Calculated properties

Crystal, Symmetry, Case, observed, Functional, Result
KAuH3, Cmmm, -, -, r2SCAN+rVV10, magnetic moment 0.00 Bohr magnetons per atom
Ti2Nb3MoC6, C2/m, (131)-oriented surface, -, r2SCAN, surface energy σ 1.55 J m⁻²
Zr8C3N4, C2/m, -, -, r2SCAN, magnetic moment 0.00 Bohr magnetons per atom
PdS2, Pnnm, (010) surface, -, r2SCAN, surface energy σ 0.08 J m⁻²
barium iodate, Pbcn, -, -, DD-r2SCANH with spin-orbit coupling, calculated VBM–CBM gap 5.49 eV
A15 W3Si, Pm-3n, (221) surface, -, r2SCAN, surface energy σ 2.98 J m⁻²
α-tin monosulfide, -, -, bulk modulus 36.6 GPa (synchrotron powder XRD under pressure), r2SCAN+rVV10, bulk modulus B_0 32 GPa
Bi3SbS6, R-3m, -, -, r2SCAN+rVV10, atomic volume 25.8 Å^3/atom